Simulation summary

Calculations on ZnTe:P ([P] = 10^17.65 cm⁻³, growth temperature 750 °C, anion share 0.6) with VASP (PBEsol with hybrid band edges) yield a log₁₀ of the hole density in cm⁻³ of 17.56, an acceptor ionization energy of 0.0447 eV, a log10 of the compensating charge density in e/cm³ of 13.21 and a thermodynamic supersaturation of -0.309 eV.
With r2SCAN+rVV10, we obtain for Al2TeS2 in #36 a cell volume per atom of 25 Å^3/atom.
With HSE (33% exact exchange) defect energies in mass action, we obtain for arsenic-doped ZnTe with a dopant concentration of 10^20.2 cm⁻³, annealed at 500 °C after growth at 1000 °C, an anion share of 0.23 and a hydrogen partial pressure of 10^−1 bar a log₁₀ of the hole density in cm⁻³ of 20.02.
With DD-r2SCANH with spin-orbit coupling, we obtain for BaSr(CO3)2 in #11 a DD-r2SCANH minimum direct gap minus fundamental gap of 0.02 eV.
Calculations on Mg3Zr in #164 with r2SCAN yield a D_calc of 2.97 g/cm³, an energy above the convex hull of competing phases of 27 meV per atom, an E_coh per atom of 2.69 eV atom⁻¹ and a DOS(E_F) of 0.48 per eV per atom.
With HSE06, we obtain for TmBe3N3 in #194 (remark: 4f levels left out) a theoretical E_g (direct) of 3.08 eV.
Calculations on La2O2Se (lanthanum oxyselenide) in #164 with HSE06 yield a theoretical E_g (direct) of 3.63 eV.
Calculations on KZn4P3 in #166 with r2SCAN+rVV10 yield an enthalpy of formation of -0.4 eV atom⁻¹.
Calculations on WS2:Nb ([Nb] = 10^17 cm⁻³, growth temperature 900 °C, anion share 0) with our DFT code (r2SCAN) yield a log₁₀ of the hole density in cm⁻³ of 16.80 and a thermodynamic supersaturation of -1.17 eV.
Calculations on the (101) face of CaAu in #62 with PBE yield an E_vac − E_F of 2.6 eV.
Calculations on YTiO3I in #12 with HSE06 yield a theoretical E_g (direct) of 3.05 eV.
With HSE06, we obtain for AcTh3N5 in #160 a theoretical electronic band gap of 1.7 eV.
Calculations on sodium-doped SnS with a dopant concentration of 10^20.4 cm⁻³, annealed at 275 °C after growth at 700 °C, an anion share of 1 and a hydrogen partial pressure of 10^−2.5 bar with VASP (PBEsol with hybrid band edges) (remark: hydrogen from H2 or its compound with the anion, whichever gives it the lower chemical potential) yield a log₁₀ of the hole density in cm⁻³ of 20.40, a log10 of the compensating charge density in e/cm³ of 16.71, a log₁₀ of the solubility C_sol in cm⁻³ of 20.55 and a thermodynamic supersaturation of -0.0846 eV.
Calculations on KInO2 in #166 with r2SCAN yield a hole self-trapping energy of 0.46 eV and a STH level depth of 1.37 eV.
Calculations on RbTa2Se4 in P-6m2 with PBE yield a net magnetization of 0.0 μB per atom.
With r2SCAN, we obtain for the (110) face of IrGa2 in #225 a surface energy of 1.2 J/m^2.
Calculations on the MOS structure with HfN gate, 2.5 nm HfO2 dielectric and 0.4 nm SiO2 interlayer (2 Al in the capping plane, 2 N in the O plane) with our DFT code (LDA) yield a threshold voltage V_th of 0.181 V, a base-10 logarithm of the gate leakage current density of -4.74 A/cm², an EWF of 4.38 eV and a work of separation of 6.49 J/m^2.
Calculations on LaTi2Rh in Cmcm with r2SCAN yield an enthalpy of formation of -0.4 eV atom⁻¹.
With r2SCAN, we obtain for SiC: 4H-SiC with 3 C removed, structure d814e1 an energy change from the start of -0.42 eV.
Calculations on ⅓ CN + ⅓ F + ⅓ I on Si(111) at +1% strain with VASP (PBE) yield a surface grafting energy of -0.500 eV per site, an ionisation potential of 6.53 eV and an electron affinity of 6.02 eV.
Calculations on the (001) surface of BaMg2Si2 in I4/mmm with r2SCAN yield an E_vac − E_F of 2.5 eV.
With r2SCAN+rVV10, we obtain for HgBeO2 in P42/mmc a D_calc of 8.42 g/cm³, an energy above the convex hull of competing phases of 272 meV per atom and an E_coh per atom of 4.05 eV atom⁻¹.
Calculations on ZnTe:As ([As] = 10^17.5 cm⁻³, growth temperature 920 °C, anion share 0.38) with HSE (33% exact exchange) defect energies in mass action (remark: in holes, at the solubility limit) yield a log10 of the doping limit per cubic centimeter of 19.42.
Experiment gives YbCu5 (P6/mmm) a volume of 14.83 Å³/atom (diffraction). Calculations on hexagonal YbCu5 in P6/mmm with r2SCAN yield a cell volume per atom of 14 Å^3/atom.